Simulation summary

KLaGeF6 (space group #143) was studied in r²SCAN, where its cell volume per atom equals 15.5 Å^3/atom.
Within DFT-LDA, Rh10SnPb (space group #12) (+2% uniaxial deformation along [100]) is found to have a cell volume per atom of 14.4 Å^3/atom.
Na2AcYTeS3 (space group Pm) was studied in GGA-PBEsol, where its cell volume per atom equals 26.3 Å^3/atom.
When Bi2Se3 (R-3m) is measured, the volume is 28.38 Å³/atom (diffraction). Within GGA-PBEsol, Bi2Se3 (space group #11) is found to have a cell volume per atom of 30.4 Å^3/atom.
Ta5W (space group #123) was studied in r2SCAN+rVV10, where its cell volume per atom equals 17.5 Å^3/atom.
Within r2SCAN+D3(BJ), SrCaBi4O8 (space group #8) ((100)-plane biaxial strain: +1.2%) is found to have a cell volume per atom of 17.7 Å^3/atom.
Within optB88-vdW, LaNi2Mg (space group R-3m) is found to have a cell volume per atom of 19.5 Å^3/atom.
In7PAs6 (space group #160) (-1% uniaxial deformation along [11-20]) was studied in r²SCAN, where its cell volume per atom equals 28.0 Å^3/atom.